First-principles data

We ran HSE06 on BaZnAsF (P4/nmm) and found that its calculated minimum direct band gap is 1.01 eV. We ran r2SCAN+rVV10 on SrPd2Zn2 (I4/mmm) and found that its atomic volume is 19.6 Å^3/atom. We ran r2SCAN on UHf2ZrN4 (R-3m) and found that its atomic volume is 12.4 Å^3/atom. We ran r2SCAN+rVV10 on K2Na2PdSe4 (Cmmm) and found that its atomic volume is 26.0 Å^3/atom. We ran r2SCAN on Na11Mn8(PO4)P8 (C2) and found that its atomic volume is 18.2 Å^3/atom. When orthorhombic perovskite ScVO3 is calculated with r2SCAN, the volumetric mass density is 4.66 g/cm3, the decomposition energy ΔEd (compound minus competing phases) is 39 meV per atom and the atomization energy per atom is 6.66 eV/atom. When KLi(OH)2·H2O (Cc) is calculated with HSE06, the calculated minimum direct band gap is 6.23 eV. When Cs2Hg2InPb (C2/m) is calculated with r2SCAN, the ΔEf is -0.19 eV/atom. We ran r2SCAN, at 300 K with vibrations on Ru4Pt4Sb (Cmmm) and found that its mean atomic volume at room temperature (r²SCAN, lattice vibrations included) is 16.00 Å^3/atom. We ran r2SCAN on CaFe2O4-type NaCr2O4 and found that its atomic volume is 9.7 Å^3/atom. When Gd2Al (Pnma) is measured, the density is 7.116 g/cm³ (X-ray density). We ran r2SCAN on Gd2Al (Pnma) and found that its volumetric mass density is 6.99 g/cm3, its decomposition energy ΔEd (compound minus competing phases) is 40 meV per atom, its atomization energy per atom is 4.18 eV/atom and its total DOS at the Fermi energy is 0.78 per eV per atom. When L21 Co2TiAl is calculated with PBEsol+DMFT at 600 K with a fixed double counting, the DMFT magnetic-ion character of the band-edge states (lesser of the two edge values, 0 if there is no gap or a broad band defines it) is 0.0 %. We ran r2SCAN on KInGeTe4 (I-4) and found that its volumetric mass density is 4.51 g/cm3, its decomposition energy ΔEd (compound minus competing phases) is 23 meV per atom and its atomization energy per atom is 2.82 eV/atom. We ran r2SCAN on LiLaN2 (Amm2) and found that its ΔEf is -0.72 eV/atom. Experiment gives Cu2GeSe3 (Cc) a volume of 21.48 Å³/atom (293 K, diffraction). When Cu2GeSe3 (P1) is calculated with r2SCAN, the atomic volume is 21.7 Å^3/atom. We ran r2SCAN+rVV10 on K2CuBr2Cl2 (I4/mmm) (remark: the magnetic order is undecided) and found that its total magnetic moment per atom is 0.13 Bohr magnetons per atom. When CdFeF4 (I41/a) (start: HSE06) is calculated with spin-polarised G0W0@HSE06, the energy of the lowest unoccupied d state relative to the CBM (G0W0 on HSE06) is 2.67 eV. When K2CoO3 (Cmcm) is calculated with r2SCAN+U, the total magnetic moment per atom is 0.00 Bohr magnetons per atom. Experiment gives SrHBr (P4/nmm) a density of 4.22 g/cm³ (PbClF type, 298 K). We ran HSE06+D3 on SrHBr (P4/nmm) and found that its calculated minimum direct band gap is 4.68 eV, its volumetric mass density is 4.53 g/cm3 and its decomposition energy ΔEd (compound minus competing phases) is -54 meV per atom. We ran HSE06 on Ba2ThO4 (I4/mmm) and found that its calculated VBM–CBM gap is 4.47 eV. When Hf2CuGaSb2 (P-4m2) is calculated with r2SCAN, the volumetric mass density is 9.78 g/cm3, the decomposition energy ΔEd (compound minus competing phases) is 263 meV per atom, the atomization energy per atom is 4.30 eV/atom and the total DOS at the Fermi energy is 0.58 per eV per atom. We ran PBE on BaMg2P2 (P-3m1) and found that its calculated minimum direct band gap is 1.81 eV. We ran r2SCAN on Ni6Ge2B (P-62m) and found that its volumetric mass density is 8.81 g/cm3, its decomposition energy ΔEd (compound minus competing phases) is -5 meV per atom, its atomization energy per atom is 4.93 eV/atom and its total DOS at the Fermi energy is 0.48 per eV per atom. When CoRh9 (C2/m) is calculated with PBE, the atomic volume is 13.8 Å^3/atom. When K11Cd2Sb5 (P-1) is calculated with r2SCAN+rVV10, the ΔEf is -0.57 eV/atom. When PbSiF6 (R-3m) is calculated with PBE, the total magnetic moment per atom is 0.00 Bohr magnetons per atom. When CrGeO4 (Cm) is calculated with r2SCAN+U, the largest site-resolved magnetic moment is 1.91 Bohr magnetons, the saturation magnetic polarisation Js is 0.41 T, the abs((N_↑ − N_↓)/(N_↑ + N_↓)) at EF is 100 % and the lowest energy among non-FM spin configurations, referenced to FM is 19 meV per magnetic atom. When Ac6AgIn2 (P-62m) is calculated with r2SCAN, the atomic volume is 37.8 Å^3/atom. We ran r2SCAN on Cs3Cr3Bi7As2 (Cm) and found that its ΔEf is -0.16 eV/atom. We ran r2SCAN on double perovskite Sr2LuSbO6 (P2_1/c) and found that its ΔEf is -2.95 eV/atom. We ran PBE on DyMg5 (P2_1/m) and found that its atomic volume is 24.4 Å^3/atom. When Rb2V5O10 (P1) (transition: Curie) is calculated with r2SCAN+U fit to orders, Monte Carlo, the Curie temperature from energy mapping is 74 K.